Simulation summary

| Formula | Space group | Case | Theory | Atomic volume [A^3/atom] | experiment |
|---|---|---|---|---|---|
| SrCu2S2 | P-3m1, trigonal | - | PET-OMAD-S (machine-learned potential) | 17.8 | - |
| Zr6CrAs2 | P-62m, hexagonal | - | GGA-PBEsol | 19.0 | - |
| Mg3S2Te | P-3m1, trigonal | ε_[11-20] = -1%, uniaxial | HSE | 20.1 | - |
| bcc Si | Im-3m | - | GFN1-xTB (tight binding) | 16.8 | Si (Fd-3m): volume = 20.02 Å³/atom (298 K, diffraction) |